Simulation summary

We ran DFT-r2SCAN on the CaY₂BeO₅ (011) surface [Pnma] and found that its E_surf is 1.2 J/m². We ran DD-r²SCANH with spin-orbit coupling on Ag₂MgSiTe₄ [I4̄2m] and found that its excess of the smallest direct bandgap over the fundamental bandgap at the DD-r2SCANH level is 0.00 eV. We ran DFT-r2SCAN on SbSiTe3 [R-3] and found that its ρ_calc is 5.18 g/cc, its decomposition energy ΔEd (compound minus competing phases) is -22 meV atom⁻¹ and its cohesive energy is 2.95 eV per atom. We ran r²SCAN+D4 on ZnC5PO3NH6Cl2 [P21/c] and found that its ρ_calc is 1.98 g/cc and its decomposition energy ΔEd (compound minus competing phases) is 173 meV atom⁻¹. When Fe₉O₁₀ [P1̄] is calculated with r²SCAN+U+rVV10, the magnetization M is 0.0 μB/atom. We ran spin-polarised G0W0 from r²SCAN on Mn₃Nb₆O₁₁ [P3̄m1] (start: r²SCAN) and found that its energy separation from the CBM up to the lowest empty d state in one-shot GW on r2SCAN is 0.00 eV. We ran DFT-r2SCAN on CsCaPO4 [P21/m] and found that its ΔHf is -2.9 eV per atom. When WOsBe [Ima2] is calculated with r²SCAN, quasi-harmonic to first order, the r²SCAN orientation-averaged coefficient of linear thermal expansion at 300 K is 5.5 ppm/°C, the r2SCAN average linear TEC in the range 300–1000 K is 6.2 ppm/°C, the r2SCAN-calculated mean Grüneisen constant at 300 K is 1.83, the isochoric temperature derivative of pressure at 300 K from r2SCAN is 5.12 MPa/K, the αa (300 K, r2SCAN) is 5.5 ppm/°C and the coefficient of thermal expansion αb in the b direction at 300 K calculated with r2SCAN is 5.6 ppm/°C. When Ag₂CdSnTe₄ [I4̄2m] is calculated with DFT-HSE06, the calculated energy gap is 0.6 eV. When ordered MgTe₀.₂₅Se₀.₇₅ [R3̄m] is calculated with r²SCAN+rVV10, the ΔHf is -1.3 eV per atom. When SiTe [R3m] is calculated with r²SCAN+rVV10, the ρ_calc is 5.22 g/cc, the decomposition energy ΔEd (compound minus competing phases) is 316 meV atom⁻¹, the cohesive energy is 3.43 eV per atom and the density of states at the Fermi energy is 0.03 per eV per atom. We ran DFT-r2SCAN on the Mn₃Co₄Al (100) surface [I4/mmm] and found that its E_surf is 2.4 J/m². When the Y₃Co₈Sn₄ (101̄0) surface [P6₃mc] is calculated with DFT-r2SCAN, the E_surf is 1.4 J/m². We ran r²SCAN+rVV10 on the (110) surface of GeSe2 [Ibam] and found that its E_surf is 0.1 J/m². We ran DFT-r2SCAN on Mn₆Co₅Ge [Cmmm] and found that its magnetization M is 2.2 μB/atom. When Al2BiAs [I-42d] is calculated with r²SCAN+rVV10, the calculated energy gap is 1.2 eV. We ran DFT-HSE06 on Sr2(CN2)Cl2 [C2/m] and found that its calculated Eg^dir is 5.95 eV. We ran r²SCAN+rVV10 on the MgAl₁₀O₁₆ (101̄1) surface [R3m] (remark: may be polar) and found that its E_surf is 1.9 J/m². We ran derived from the RPA on the spins' coupling (on r²SCAN+U's orbitals) on Mn₂FeCr₃O₈ [R3̄m] and found that its energy gain of the best antiparallel spin arrangement over parallel alignment in the random phase approximation is 62 meV per magnetic atom. We ran DFT-r2SCAN on Th₈C₇ [Fm3̄m] and found that its magnetization M is 0.0 μB/atom. When SrSiO₃ [C2/c] is calculated with DFT-r2SCAN, the ΔHf is -3.2 eV per atom. In the lab, SrSiO3 (monoclinic, C2) shows a formation enthalpy of -1634 kJ/mol (298 K). When HfGeO4 [I41/a] is calculated with r²SCANh, the calculated energy gap is 6.0 eV. We ran r²SCAN+rVV10 on the SbPS₄ (011̄) surface [P1̄] and found that its E_surf is 0.1 J/m². We ran r²SCAN+rVV10 on Hg2Cd2ZnTe5 [Cm] and found that its modulus of rigidity (G) is 15 GPa and its modulus of elasticity is 41 GPa. We ran DFT-HSE06 on MgInGaSe4 [I-4] and found that its calculated energy gap is 2.5 eV. We ran derived from r²SCAN and from the RPA on formation and cohesion (on r²SCAN's orbitals) on Hf₄C₃O [Cmmm] and found that its RPA–DFT formation energy discrepancy is 0.023 eV per atom. We ran r²SCANh on chalcopyrite MgSiP2 [I-42d] and found that its calculated energy gap is 2.1 eV. In experiments on it, the band gap is 2.2 eV. We ran r²SCAN+rVV10 on CaLa2CoO6 [R-3] (remark: the magnetic order is undecided) and found that its maximum local moment m_max is 0.86 Bohr magnetons, its saturation magnetization is 0.09 T and its energy gain of the FM state over the most stable alternative spin configuration is 1 meV per magnetic atom. When OsBr₂F₂ [Cmmm] is calculated with derived from the RPA on the spins' coupling (on r²SCAN+U's orbitals), the energy gain of the best antiparallel spin arrangement over parallel alignment in the random phase approximation is 29 meV per magnetic atom. When Hf₃GeO₈ [I4̄2m] is calculated with DFT-r2SCAN, the compression modulus is 229 GPa. When α-Sn₂P₂O₇ is calculated with DFT-r2SCAN, the ρ_calc is 4.02 g/cc, the decomposition energy ΔEd (compound minus competing phases) is 16 meV atom⁻¹ and the cohesive energy is 5.06 eV per atom. In experiments on Sn2P2O7 (amorphous), the density is 4.009 g/cm³ (289.6 K, amorphous powder). When ordered Mg₀.₂₅Cd₀.₂₅Zn₀.₅S [I4̄2m] is calculated with derived from G0W0 from HSE06, the band gap increase from HSE06 to G0W0 is 0.70 eV.